First-principles data

r2SCAN meta-GGA gives a sheet of CrGaS2Cl2 (on the lattice of CrGaS2Br2) a largest single-site spin moment (m_max) of 2.995 μ_B.
mBJ predicts that VSeO4 (No. 14) (FM ordering) has a largest single-site spin moment (m_max) of 0.963 μ_B.
optB86b-vdW gives copper manganese tin sulfide (No. 121) (constrained to the Cu2MnSnSe4 lattice) a largest single-site spin moment (m_max) of 4.215 μ_B. In experiments on Cu2MnSnS4 (I-42m), the ordered moment is 4.28 μB (for Mn, at 2 K, by neutron diffraction, on a single crystal).
r2SCAN meta-GGA gives Ba2CaMn3O6 (No. 69) a largest single-site spin moment (m_max) of 4.270 μ_B.
DFT (PBE) predicts that a free-standing 2D crystal of CdMnCl4 has a largest single-site spin moment (m_max) of 4.459 μ_B.
DFT-LDA predicts that cubic Laves phase TaCo2 has a largest single-site spin moment (m_max) of 0.142 μ_B.
r2SCAN meta-GGA predicts that OsCrO4 (No. 12) has a largest single-site spin moment (m_max) of 2.670 μ_B.
r2SCAN meta-GGA gives Li3NiB3O7 (No. 2) a largest single-site spin moment (m_max) of 1.690 μ_B.
r2SCAN meta-GGA gives Cs4CdNi3F12 (No. 166) ((0001) biaxial strain, ε = +2.4%) a largest single-site spin moment (m_max) of 1.750 μ_B, an E_strain of 4.600 meV atom⁻¹ and a mean biaxial stress (tension positive) of 2.067 GPa.
DFT-LDA predicts that EuAl2Si2 (P-3m1) has a largest single-site spin moment (m_max) of 6.662 μ_B.
r2SCAN meta-GGA gives Sr2MnO4 (I4/mmm) (remark: not the ground state) a largest single-site spin moment (m_max) of 2.430 μ_B. In experiments on Sr2MnO4 (I4/mmm), the ordered moment is 2.42 μB (K2NiF4 type, for Mn, along c, neutron diffraction).
r2SCAN meta-GGA gives Ag2Co2TeO6 (No. 12) a largest single-site spin moment (m_max) of 2.680 μ_B.
r2SCAN meta-GGA gives K4CrPtF12 (No. 166) a largest single-site spin moment (m_max) of 1.675 μ_B.
PBE+U predicts that K2B2MnO6 (No. 166) has a largest single-site spin moment (m_max) of 3.060 μ_B.
DFT (PBE) predicts that VCr2AlO6 (R3) (+1% biaxial strain in the (0001) plane) (remark: not the ground state) has a largest single-site spin moment (m_max) of 2.455 μ_B, an E_strain of 2.324 meV atom⁻¹ and a mean biaxial stress (tension positive) of 3.784 GPa.
DFT (PBEsol) gives NiAlF5 (No. 12) ((001) biaxial strain, ε = -1.6%) a largest single-site spin moment (m_max) of 1.692 μ_B and a mean biaxial stress (tension positive) of -5.121 GPa.